Computed values

Task: estimate the r²SCAN result for Nb<sub>2</sub>Fe<sub>2</sub>CoSi in Cmcm.
Answer: density 7.95 g cm⁻³, decomposition energy (negative if stable) 54 meV/atom, cohesive energy of the solid 5.62 eV per atom and DOS(E<sub>F</sub>) 0.81 per eV per atom

Task: estimate the r²SCAN result for TiMnGe in Pnma.
Answer: largest site-resolved magnetic moment 3.25 Bohr magnetons, μ_0M_s 0.00 T, magnitude of the spin polarisation P at the Fermi energy 0.00 % and energy gain of the FM state over the most stable alternative spin configuration -48 meV per magnetic atom

Task: estimate the r²SCAN result for LiIrGaAl in F-43m.
Answer: bulk elastic modulus 147 GPa

Task: estimate the r2SCAN+rVV10, with faces that a learned potential relaxed and DFT didn't result for Rb<sub>2</sub>HgSe<sub>2</sub> in I4/mmm.
Answer: E<sub>form</sub> of a 5 nm particle from MLFF-relaxed slabs not re-relaxed in DFT -0.910 eV per atom

Q: What does r²SCAN give for BiSc3S6 in R3?
A: The ΔE<sub>f</sub> is -1.7 eV per atom.

Q: What does r²SCAN give for W<sub>5</sub>ReC<sub>6</sub> in P-62m?
A: The density is 15.79 g cm⁻³, the decomposition energy (negative if stable) is 6 meV/atom, the cohesive energy of the solid is 7.91 eV per atom and the DOS(E<sub>F</sub>) is 0.12 per eV per atom.

Task: estimate the r2SCAN+rVV10 result for SrCaS<sub>2</sub> in R-3m.
Answer: smallest splitting between the lowest and next conduction bands near the conduction band minimum 2.77 eV, electron effective mass in the lightest direction 0.42 m_0, largest principal value of the conduction-band effective mass tensor 0.42 m_0, abs(E<sub>c</sub>↑ − E<sub>c</sub>↓) 0.00 eV, interband spacing to the next-higher band at the electron band edge 3.02 eV and minimum energy spacing between the highest and second-highest valence bands near the band edge 0.00 eV

Task: estimate the r²SCAN result for ZnIr<sub>2</sub>S<sub>4</sub> in Fd-3m.
Answer: magnetic moment per atom 0.0 Bohr magnetons per atom

Task: estimate the r2SCAN+rVV10 result for Ru<sub>3</sub>Rh<sub>3</sub>Pt<sub>4</sub>Ge<sub>2</sub> in P3m1 (remark: the magnetic order is undecided).
Answer: largest site-resolved magnetic moment 0.57 Bohr magnetons, μ_0M_s 0.14 T, magnitude of the spin polarisation P at the Fermi energy 8 % and energy gain of the FM state over the most stable alternative spin configuration -1 meV per magnetic atom

Q: What does HSE06 give for CdGa<sub>2</sub>Se<sub>4</sub> in R3?
A: The calculated energy band gap is 2.3 eV.
In experiments on CdGa2Se4 (I-4), the band gap is 2.43 eV.

Task: estimate the r²SCAN result for Ba<sub>8</sub>Zr<sub>3</sub>Ta<sub>4</sub>O<sub>24</sub> in Cmmm.
Answer: bulk elastic modulus 142 GPa

Task: estimate the r2SCAN+rVV10 result for KLi<sub>3</sub>Si<sub>4</sub>O<sub>10</sub> in C2/m.
Answer: density 2.41 g cm⁻³, decomposition energy (negative if stable) 13 meV/atom and cohesive energy of the solid 5.81 eV per atom

Task: estimate the HSE06, as a correction to r2SCAN+rVV10 result for the (001) facet of MnInO<sub>4</sub>F<sub>2</sub> in Cmme (remark: the crystal distorts in a learned potential).
Answer: ionization energy (HSE06) 9.84 eV and HSE06 electron affinity of the most stable surface 6.53 eV

Task: estimate the HSE06+D3 result for LiMgZnGaTe<sub>4</sub> in I-4.
Answer: magnetic moment per atom 0.0 Bohr magnetons per atom

Task: estimate the r2SCAN+rVV10 result for Ca<sub>2</sub>YO<sub>3</sub> in I4/mmm.
Answer: magnetic moment per atom 0.0 Bohr magnetons per atom

Q: What does r²SCAN give for the (101) facet of Zr<sub>2</sub>Ni<sub>2</sub>Sn in P4<sub>2</sub>/mnm (no spin)?
A: The vacuum work function is 3.8 eV.

Q: What does r²SCAN give for the (100) surface of GeSCl2 in Pna21?
A: The surface energy γ is 0.0 J/m².

Task: estimate the a learned potential, on slabs that it relaxed and DFT didn't result for RbSrGa(PO4)2 in C222.
Answer: weighted surface energy ⟨γ⟩ from the Wulff construction (slabs optimised with an ML potential, not with DFT) 0.43 J/m², relative area of the predominant {hkl} family on the equilibrium crystal shape (ECS), from MLIP-optimized slabs without DFT reoptimization 47 %, Wulff shape flatness (MLIP-relaxed slabs, no DFT relaxation) 1.07, elongation of the Wulff polyhedron based on surface slabs relaxed by a machine-learned force field instead of DFT 1.09 and Wulff particle sphericity Ψ (surface slabs relaxed by a machine-learning force field, not DFT) 0.89

Q: What does RPBE give for the (10-14) surface of ZrWC2 in R-3m?
A: The adsorption energy of CO calculated with the RPBE functional is -0.70 eV.

Q: What does HSEsol give for La<sub>4</sub>Cu<sub>2</sub>O<sub>4</sub>(SO<sub>4</sub>)Se<sub>2</sub> in Ccce?
A: The ΔE<sub>f</sub> is -2.6 eV per atom.

Task: estimate the HSE06 result for Zn<sub>2</sub>(NH<sub>2</sub>)F<sub>3</sub> in Pmmn.
Answer: ΔE<sub>f</sub> -1.6 eV per atom

Task: estimate the r2SCANh result for Ga<sub>12</sub>Sn<sub>5</sub>SiO<sub>30</sub> in Amm2.
Answer: density 5.80 g cm⁻³ and decomposition energy (negative if stable) 91 meV/atom

Task: estimate the r²SCAN result for Y<sub>4</sub>N<sub>2</sub>Te<sub>3</sub> in C2/m.
Answer: bulk elastic modulus 57 GPa

Task: estimate the r2SCAN+rVV10 result for Ba<sub>3</sub>GeI<sub>2</sub> in C2/m.
Answer: bulk elastic modulus 22 GPa